First-principles data

crystal & functional & remark & cell volume per atom [Å³/atom] & lab value \\
\hline
cooperite (platinous sulfide) & GFN1-xTB (tight binding) & doubtful: it relaxed to a cell whose proportions differ from the given one's by over 8% & 19 & volume = 18.36 Å³/atom (diffraction) \\